Simulation summary

Bi₂MgO₆ (magnesium bismuthate) (P4₂/mnm) was studied in DFT-HSE06, where its theoretical energy band gap equals 1.09 eV. Measurements on it find an optical gap of 1.61 eV (diffuse reflectance).
Bi2MgHfO8 (Imm2) was studied in DFT-HSE06, where its theoretical energy band gap equals 1.21 eV.
Within r²SCAN+U, FeO (iron monoxide) (C2/c) is found to have a theoretical energy band gap of 1.51 eV.
Within GW (G0W0@r²SCAN), Cs₅Li₃Al₆TiF₃₀ (Cm) is found to have a theoretical energy band gap of 9.93 eV.
PrCuO₃ (Imma) was studied in r²SCAN+U (remark: 4f levels left out), where its theoretical energy band gap equals 0.65 eV.
ScCr₂Co (P4mm) was studied in DFT-r2SCAN, where its theoretical energy band gap equals 0.00 eV.
ordered ThHf₀.₅Zr₁.₅Se₃S₃ (P1) was studied in r²SCAN+rVV10, where its theoretical energy band gap equals 1.56 eV.
HfNbCu2 (Pccm) (no spin) was studied in DFT-r2SCAN, where its theoretical energy band gap equals 0.00 eV.
GdSc₃O₆ (Pbca) was studied in DFT-r2SCAN, where its theoretical energy band gap equals 4.66 eV.
Within DFT-HSE06, GeAs₂S (R3m) is found to have a theoretical energy band gap of 0.00 eV.
Within r²SCAN+rVV10, RbB₄CN₃ (Amm2) is found to have a theoretical energy band gap of 1.65 eV.
HfN (hafnium(III) nitride) (R3̄m) was studied in DFT-r2SCAN, where its theoretical energy band gap equals 0.00 eV. Experimentally, HfN (Fm-3m) has a band gap of 0 eV (a metal, no gap).
AgCuF₃ (Pnma) was studied in r²SCAN+rVV10, where its theoretical energy band gap equals 1.25 eV.
Within DFT-r2SCAN, Al₄SiC₂ (P2₁/m) (NSP calculation) is found to have a theoretical energy band gap of 0.00 eV.
Within DFT-HSE06, alpha-PbO2-type titanium(IV) oxide is found to have a theoretical energy band gap of 4.20 eV. Experimentally, TiO2 (Pbcn) has a band gap of 3.18 eV (powder, nanostructure, valence-loss EELS and UV-VIS diffuse reflectance).
Zn₃CoTe₄ (P4̄m2) was studied in r²SCAN+rVV10, where its theoretical energy band gap equals 1.19 eV.
NdNi₂SbO₆ (P2₁2₁2₁) was studied in r²SCAN+U+rVV10 (remark: 4f levels left out), where its theoretical energy band gap equals 2.94 eV.
Ba₅Zr₂P₃ (P1̄) was studied in DFT-r2SCAN, where its theoretical energy band gap equals 0.00 eV.
Within DFT-HSE06, Rb₃NiO₂ (P4₁2₁2) is found to have a theoretical energy band gap of 2.36 eV.
Within r²SCAN+rVV10, KTeCl₆ (C2/c) is found to have a theoretical energy band gap of 0.10 eV.
CoSc₂VN₄ (P1̄) was studied in DFT-HSE06, where its theoretical energy band gap equals 1.79 eV.
Na₄MoO₄ (Cmcm) was studied in DFT-r2SCAN, where its theoretical energy band gap equals 1.21 eV.
TiGeO4 (Cmmm) was studied in DFT-HSE06, where its theoretical energy band gap equals 2.90 eV.
Within DFT-r2SCAN, Ir2MnGa (P4/mmm) is found to have a theoretical energy band gap of 0.00 eV.